Simulation summary

formula & symmetry & case & functional & remark & result & experiment \\
\hline
MoSTe & - & sheet, -1.5% biaxial strain in its plane & Stillinger-Weber (force field) & without LO-TO splitting & highest-frequency Γ mode without LO–TO splitting 487 cm^-1 & - \\
body-centered cubic Ru & - & - & BLYP & - & electronic DOS in a window of about ±0.2 eV centered on the Fermi energy 2.228 states/eV per atom; mean carrier speed at the Fermi energy 3.360 10⁵ m/s & - \\
1T-HfSe2 & No. 164 & -1% equibiaxial strain in (0001) & LDA & - & E_strain 2.544 meV/atom; direction-averaged in-plane stress σip (positive for tension) -1.364 GPa & - \\
AgTaO3 & Pm-3m & on the lattice of KTaO3 & HSE06@PBE & - & calculated bandgap energy 3.26 eV & - \\
Ba3ZrSn2O9 & No. 164 & - & SevenNet-0+D3(BJ) (machine-learned potential) & - & bulk modulus 148 GPa & - \\
RuIn3 & No. 136 & biaxially strained by +3.6% in the (001) plane, cell otherwise fixed & r2SCAN & - & mean NN distance 2.744 angstrom; minimum distance from Ru to its nearest neighbors 2.744 angstrom; d_max from Ru to its first coordination shell 3.253 angstrom & - \\
LaBi2RuO6 & No. 146 & - & PET-OMat-S (machine-learned potential) & without LO-TO splitting & highest-frequency Γ mode without LO–TO splitting 561 cm^-1 & - \\
CrS2O6 & No. 14 & - & PBE+U & - & formation enthalpy -1.73 eV/atom & - \\
Zn2ScAl3O8 & Cm & - & PBE & - & formation enthalpy -2.58 eV/atom & - \\
Ta2NbAsO10 & No. 38 & +1.5% equibiaxial strain in (001) & optB88-vdW & - & calculated bandgap energy 2.84 eV & - \\
antifluorite K2O & Fm-3m & -1.6% uniaxial strain along [111] & LDA & - & E_strain 0.474 meV/atom; uniaxial normal stress (compression negative) -0.480 GPa & - \\
B2 LaAg & - & - & r2SCAN & - & bulk modulus 55 GPa & bulk modulus = 48.9 GPa (270 K, from measured elastic constants) \\
Ag2CoMnO4 & No. 119 & - & PBE+U & - & calculated bandgap energy 0.00 eV & - \\
ordered Sc0.25In0.75N & No. 156 & -1.6% equibiaxial strain in (0001) & PBEsol & - & E_strain 6.242 meV/atom; direction-averaged in-plane stress σip (positive for tension) -4.002 GPa & - \\
BaAlGe & No. 187 & - & PBEsol+D3(BJ) & - & bulk modulus 52 GPa & - \\
Rb3TiF7 & P4/mbm & - & PBE & - & volume per atom 18.9 Å³/atom & volume = 18.28 Å³/atom (diffraction) \\
ordered CdS0.8Se0.2 & No. 139 & - & PET-OMat-S (machine-learned potential) & without LO-TO splitting & highest-frequency Γ mode without LO–TO splitting 244 cm^-1 & - \\
WMoSi2C4 & No. 156 & - & PET-OMAD-S (machine-learned potential) & - & polycrystalline shear modulus in the Voigt-Reuss-Hill approximation 82.44 GPa; aggregate Young's modulus Y (VRH) 220.6 GPa; elastic tensor component C11 340.0 GPa; elastic tensor component C12 144.3 GPa; elastic tensor component C13 157.1 GPa; elastic tensor component C33 466.6 GPa & - \\
ScCl3 & - & sheet & PBE & - & electron affinity (EA) 4.29 eV & - \\
MnFePtCo & No. 47 & - & PBEsol & - & volume per atom 12.0 Å³/atom & - \\
cubic perovskite BiAlO3 & No. 221 & external pressure of 8 GPa & PBEsol+D3(BJ) & - & volume per atom 10.1 Å³/atom & - \\
AgNS2 & Imm2 & at 2 GPa & r²SCAN+D3(BJ) & - & d_max from Ag to its first coordination shell 2.125 angstrom; relative volume change -5.953 % & - \\
ZrPtSe3Te & - & sheet & PBEsol & - & electronic DOS in a window of about ±0.2 eV centered on the Fermi energy 0.254 states/eV per atom & - \\
AlPN2 & No. 187 & - & PBE+D3(BJ) & - & volume per atom 12.2 Å³/atom & - \\
NbMoS3Se & No. 156 & external pressure of 4.5 GPa & GFN1-xTB (tight binding) & - & electronic DOS in a window of about ±0.2 eV centered on the Fermi energy 0.749 states/eV per atom & - \\
ordered Hf0.5Zr0.5Mo2 & No. 216 & external pressure of 5 GPa & PBE & - & electronic DOS in a window of about ±0.2 eV centered on the Fermi energy 0.545 states/eV per atom & - \\
CsCl-type YRh & - & - & RPBE & without LO-TO splitting & highest-frequency Γ mode without LO–TO splitting 134 cm^-1 & - \\
CrO2 & No. 102 & - & PBE & not the ground state & electronic DOS in a window of about ±0.4 eV centered on the Fermi energy 0.525 states/eV per atom; largest on-site spin moment 1.844 μ_B & - \\
RuW7 & Im-3m & - & CHGNet 0.3.0 (machine-learned potential) & - & volume per atom 16.0 Å³/atom & - \\
InGa5N6 & No. 156 & +3% equibiaxial strain in (0001) & PBEsol & - & volume per atom 12.6 Å³/atom & - \\
AgNbS3 & No. 146 & R3-type order, 50% pairs of dissimilar atoms & PBEsol & doubtful: the gap is so narrow that the bands may be inverted & reciprocal of the direction-averaged inverse hole effective mass 0.968 m_0 & - \\
BiCu3S3 & No. 148 & +1.6% equibiaxial strain in (0001) & PBEsol & - & lattice parameter a 6.777 angstrom; unit cell dimension c 19.41 angstrom; density 6.399 g/cm³; mean NN distance 2.403 angstrom; minimum distance from Bi to its nearest neighbors 2.842 angstrom; d_max from Bi to its first coordination shell 2.843 angstrom & unstrained BiCu3S3 (phase not stated): density = 5.9 g/cm³ (synthetic, fused; specific gravity) \\